Simulation summary

When the (20-1) surface of La3Ag2In4 in C2/m (ending in Ag over LaIn) is calculated with DFT-r2SCAN, the work function φ is 3.52 eV. When Ba₂PdP₃ (001) in #14 (top layer Ba, then 2 P) is calculated with r²SCAN+rVV10, the work function φ is 2.58 eV. We ran DFT-r2SCAN on the (100) surface of Ni2GeSi in P21/m (ending in Si over 2 Ni) and found that its work function φ is 4.94 eV. When ScMg₅In₂ (011) in #38 (top layer ScMg, then MgIn) is calculated with DFT-r2SCAN, the work function φ is 3.56 eV. We ran DFT-r2SCAN on LaPdGa₆ (001) in #123 (top layer a half layer of La, then Ga) and found that its work function φ is 3.29 eV. When the (100) surface of Y2RuZn in P4/mmm (ending in half a plane of Y over RuZn) is calculated with DFT-r2SCAN, the work function φ is 2.83 eV. We ran DFT-r2SCAN on Y₂Ir₃Al (0001) in #166 (top layer Y, then 3 Ir) and found that its work function φ is 2.25 eV. We ran DFT-r2SCAN on YAuSn (101̄0) in #186 (top layer AuSn, then 2 Y) and found that its work function φ is 4.56 eV. We ran DFT-r2SCAN on the (10-10) surface of BaSn3 in P63/mmc (ending in Ba over Sn) and found that its work function φ is 2.58 eV. When Sc₃MgRu₂ (100) in #123 (top layer 3 Sc, then MgRu₂) is calculated with DFT-r2SCAN, the work function φ is 2.91 eV. We ran DFT-r2SCAN on TbCo₂In (100) in #51 (top layer a half layer of Co, then TbCoIn) and found that its work function φ is 3.88 eV. We ran DFT-r2SCAN on Y₃Mg₂Ir₂PdZn (011) in #38 (top layer Mg, then Ir) and found that its work function φ is 3.71 eV. When SrMnNiP₂ (103) in #119 (top layer Mn, then P) is calculated with DFT-r2SCAN, the work function φ is 3.21 eV. When MgP₄ (001) in #14 (top layer a half layer of P, then 2 P) is calculated with DFT-r2SCAN, the work function φ is 5.43 eV. When Ge₅AsTe₄ (101) in #139 (top layer a half layer of Ge, then Te, Ge, Te, Ge and As) is calculated with r²SCAN+rVV10, the work function φ is 4.73 eV. When the (0001) surface of ScAuGe in P63mc (ending in half a plane of Sc over Ge) is calculated with DFT-r2SCAN, the work function φ is 3.01 eV. We ran r²SCAN+rVV10 on hexagonal Ge₂Sb₂Te₅ (011̄1) (top layer Te, then Ge) and found that its work function φ is 4.62 eV. As measured, Ge2Sb2Te5 (metastable rock salt, Fm-3m) has a work function of 5.1 eV (film, (111) face, laser photoemission). We ran r²SCAN+U on MgNiO₃ (100) in #62 (top layer 2 O, then Mg) and found that its work function φ is 6.68 eV. We ran DFT-r2SCAN on Mg₆CrVO₈ (101) in #123 (top layer Mg₂O₂, then MgCrO₂) and found that its work function φ is 2.34 eV. When Heusler Pd₂MnGe (110) in #225 (top layer Pd₂MnGe, then Pd₂MnGe) is calculated with DFT-r2SCAN, the work function φ is 4.52 eV. When W₃Al (211) in #223 (top layer W, then WAl) is calculated with DFT-r2SCAN, the work function φ is 4.45 eV. When the (110) surface of Sr6Cr2RuO12 in C2/m (ending in O over Sr, O, CrO, O, Sr, O, Sr, O and RuO) is calculated with DFT-r2SCAN, the work function φ is 3.77 eV. When the (100) surface of β-MgPd3 in Pm-3m (ending in 2 Pd over MgPd) is calculated with DFT-r2SCAN, the work function φ is 4.95 eV. When HfRh₄Zn₂Si (112) in #123 (top layer 2 Rh, then HfZn₂Si) is calculated with DFT-r2SCAN, the work function φ is 4.79 eV.